Simulation summary

Crystal  Space group  System  Method  Remark  Result  observed
TaVS5  Cmcm  at p = 6 GPa  r2SCAN  -  DOS within ~0.4 eV of EF 0.388 states/eV per atom  -
spinel ZnNi2O4  -  ferromagnetically ordered  AM05  -  DOS within ~0.4 eV of EF 0.570 states/eV per atom; spin polarization P close to the Fermi level 72.81 %; maximum spin magnetic moment on a single atom 0.733 Bohr magnetons  -
HfNbTe4  -  isolated sheet  MS2  -  workfunction 4.68 eV  -
TiSi2O6  C2  -  PBEsol  -  theoretical direct band gap 4.398 eV  -
La3YO6  P3m1  -  PET-MAD-S 1.6 (machine-learned potential)  -  average volume per atom 15.6 Å^3/atom  -
Hg3S2Se  Cm  -  PBEsol  -  average volume per atom 26.5 Å^3/atom  -
YScInN3  Imm2  -2.4% biaxial strain in the (001) plane, other dimensions held  PBEsol  -  ⟨dNN⟩ 2.249 angstrom; d_min(Y–first shell) 2.291 angstrom; longest Y bond length in the first coordination shell 2.344 angstrom  -
HfSiO4  I-4m2  -  LDA  -  electron effective mass 1.62 m₀  -
Fe5CoNi4  C2/m  -  EAM (force field)  without LO-TO splitting  top zone-centre optical mode 297 1/cm  -
EuMg2Bi2  P-3m1  -  PET-OMat-S (machine-learned potential)  -  heat of formation -0.55 eV atom⁻¹  -
La2Bi  I4/mmm  biaxially strained by +0.75% in the (001) plane  PBEsol  -  average volume per atom 33.0 Å^3/atom  -
Li5Co2Mn5O12  C2  -  r2SCAN  -  magnetic moment per atom 1.08 μ_B/atom  -
TaNbV2O10  P4  -  PBEsol  -  unit-cell parameter a 6.793 angstrom; unit-cell edge length c 4.002 angstrom; D_calc 4.816 g/cm^3; ⟨dNN⟩ 1.738 angstrom  -
SiSe2  Ibam  constrained to the SiS2 lattice  PBE+D3(BJ)  -  ⟨dNN⟩ 2.279 angstrom; mean Se-site bond distance (CN = 2) 2.279 angstrom  -
cubic PbF2  -  -  LDA  -  theoretical direct band gap 4.375 eV  band gap 5.0 eV (cubic)
ordered In0.5Ga0.5N  P3m1  -3% axial strain in the [11-20] direction  PBE+D3  doubtful: the gap is so narrow that the bands may be crossed or inverted  theoretical direct band gap 0.130 eV  In0.5Ga0.5N (alloy, wurtzite, P63mc): band gap 1.75 eV (film, 295 K, optical absorption)
SbNbTe4  P-6m2  +2.4% uniaxial strain along [1-100], other dimensions held  PBE+D3(BJ)  -  ⟨dNN⟩ 2.910 angstrom; d_min(Nb–first shell) 2.802 angstrom; longest Nb bond length in the first coordination shell 2.818 angstrom  -
SnSiO4  F-43m  -  r2SCAN  -  electron effective mass 0.49 m₀  -
WSiC2  I-42d  biaxially strained by -2% in the (001) plane  r2SCAN  -  DOS within ~0.2 eV of EF 0.592 states/eV per atom  -
Ru3Ir  Pmm2  -  SevenNet-0 (machine-learned potential)  -  average volume per atom 14.1 Å^3/atom  -
MnPd2As  Fm-3m  -  MS2  doubtful: it includes the strain energy of another functional's geometry  heat of formation -0.34 eV atom⁻¹  -
Mo2SSe3  P-6m2  -  GFN1-xTB (tight binding)  doubtful: it relaxed to a cell whose proportions differ from the given one's by over 8%  average volume per atom 19.6 Å^3/atom  -
BaSrTi2O6  Fm-3m  -1.5% axial strain in the [111] direction  PBE  -  hole effective mass (harmonic mean over directions) 1.123 m₀  -
SnSi2CGe2  P3m1  at p = 5 GPa  WC+SOC  -  DOS within ~0.4 eV of EF 0.142 states/eV per atom  -